Simulation summary

crystal  symmetry  observed  functional  calculated band gap [eV]
ZnMg2N2  I4/mmm  -  G0W0 with spin-orbit coupling  3.13
Ni3Ca2O8  C2/m  -  r2SCAN  1.02
In2ScS4  Imma  -  HSE06  0.00
CdPb3Se4  Pm-3m  -  HSE06  0.00
Cd2GeI6  R-3m  -  DD-r²SCANH with spin-orbit coupling  3.05
SnS2  Fdd2  SnS2 (2H): band gap 2.18 eV  HSE06+D3  3.25
ScSnO2  R-3m  -  r2SCAN  0.00
Ta2SbO6F  Imma  -  DD-r²SCANH with spin-orbit coupling  3.76
dicesium mercury tetrabromide  P2_1/c  -  HSE06  3.74
GaZnPS  Pmn2_1  -  HSE06  2.85
ordered Mg0.25Cd0.25Zn0.5S  I-42m  -  r²SCANh  3.25
Mg2Ga2Se2S3  P-3m1  -  HSE06  2.47
Au3Cd5  I4/mcm  -  r2SCAN  0.00
Zn2SrO3  P2_12_12_1  -  HSE06  2.92
Cu2MgSiSe4  Pmn21  -  HSE06+D3  2.31
Sn2Rb2O3  I2_13  -  HSE06  2.04
yttrium sesquioxide  R-3c  Y2O3 (Ia-3): optical gap 5.61 eV (polycrystal, Tauc analysis of the UV absorption edge)  HSE06  6.05
cobalt metal  Im-3m  Co (phase not stated): band gap 0 eV (a metal, no gap)  r2SCAN  0.00
stannite Cu2HgGeTe4  I-42m  -  HSE06  0.37
InAgTeSe  I2_12_12_1  -  r²SCAN+rVV10  0.46
AgIn5S8  F-43m  AgIn5S8 (Fd-3m): band gap 1.8 eV (Pt-loaded photocatalyst)  an optimally tuned hybrid with spin-orbit coupling  1.18
Nb3Sb2Te5  I-43m  -  r2SCAN  1.05
sodium octahydridotriborate  Pmn2_1  -  r²SCAN+rVV10  6.12
CrAlO3  R-3  -  HSE06  5.32